Computed values

r2SCAN gives La3Au4Al4 (Immm) a magnetization M of 0.00 Bohr magnetons per atom.

r2SCAN predicts that trigonal CaHf2N3 (calcium hafnium nitride) (P-3m1) has a heat of formation of -1.86 eV per atom.

HSE06 predicts that orthorhombic CoGaGe2 (cobalt gallium germanide) (Cmcm) has a computed band-gap energy of 0.00 eV.

r²SCAN+rVV10 gives monoclinic AsN9 (P21/c) a D_calc of 2.45 g/cm3, an energy relative to competing phases of 672 meV per atom and a crystal binding energy relative to isolated atoms of 3.99 eV per atom.

RPBE gives a tetragonal Re-Al compound Re2Al(103) slab (I4/mmm) a surface energy of 2.52 J m⁻².

G₀W₀@r²SCAN predicts that triclinic Ca3Ga3N5 (calcium gallium nitride) (P-1) has a computed G0W0 band gap of 3.19 eV.

r2SCAN gives triclinic Lu16Bi15AuO48 (lutetium bismuth gold oxide) (P1) (no spin) an atomic volume of 15.1 Å³/atom.

r2SCAN gives Pt2Si3 (P63/mmc) an atomic volume of 15.9 Å³/atom.

BEEF-vdW, on RPBE's structures gives the (221) surface of orthorhombic Mo2RuB2 (molybdenum ruthenium boride) (Pnnm) an adsorption energy ΔE_H calculated with the BEEF-vdW functional of -0.72 eV.

r2SCAN gives the (021) surface of YPdGe (Imm2) a surface energy of 1.35 J m⁻².

r2SCAN predicts that the (014) surface of monoclinic Y3Pt4Ge6 (yttrium platinum germanide) (P21/m) has a molecular H2 adsorption energy (DFT, r2SCAN) of -0.22 eV.

r2SCAN gives the (210) surface of orthorhombic NbCuSi (niobium copper silicide) (Pnma) a surface energy of 2.03 J m⁻².

r²SCAN+D4 gives La2Te5 (Cmcm) a shear modulus of 24 GPa and a Young's modulus of 61 GPa.

r²SCAN+rVV10 predicts that a monoclinic Na2Lu2B2TeO10(010) slab (P21/c) has a semilocal electron affinity χ = E_vac − EC of 2.12 eV and an ionization potential (semilocal DFT) of 5.96 eV.

r²SCAN+rVV10 predicts that orthorhombic SrNdCuS3 (strontium neodymium copper sulfide) (Pnma) has a D_calc of 4.79 g/cm3 and an energy relative to competing phases of -16 meV per atom.

r²SCAN+U predicts that the (101) surface of orthorhombic Gd2Ni2O5 (gadolinium nickel oxide) (Ima2) (remark: perhaps lowered by a distortion) has a surface energy of 1.12 J m⁻².

r²SCAN, at 300 K with vibrations predicts that hexagonal Sc4AlN3 (scandium aluminum nitride) (P63/mmc) has a V(300 K) from r2SCAN with phonon contributions of 13.90 Å³/atom.

r2SCAN gives rhombohedral Mo3Se4 (molybdenum selenide) (R-3) an atomic volume of 22.2 Å³/atom. In experiments on it, the volume is 21.06 Å³/atom (diffraction).

r2SCAN gives orthorhombic CaAlB4 (calcium aluminum boride) (Cmmm) a heat of formation of -0.35 eV per atom.

r2SCAN gives the (100) surface of monoclinic potassium disilicate (K2Si2O5) (C2/c) a surface energy of 0.63 J m⁻².

r²SCAN, against HSE06's band edges gives hydrogen in an interstitial position in trigonal barium antimonate (BaSb2O6) (P-31m) a depth of the donor charge transition level from the CBM of 0.95 eV, an ionisation energy of the defect's deepest level with respect to the closer band edge of 0.95 eV and a ΔE_form(H_i, q = +1, EF = E_VBM) for a H2 gas reservoir of -2.35 eV.

r2SCAN gives TiSb2 (I4/mcm) a magnetization M of 0.00 Bohr magnetons per atom.

r2SCAN predicts that a neutral vacancy on the oxygen sublattice in orthorhombic BaPbTi2O6 (barium lead titanium oxide) (Amm2) (O-rich) has a formation energy E_f of 5.30 eV.

r²SCAN+rVV10 gives the (001) surface of SrCaGe (Pnma) (remark: about 0.4 eV more on a face of like energy) a semilocal electron affinity χ = E_vac − EC of 1.85 eV and an ionization potential (semilocal DFT) of 2.56 eV.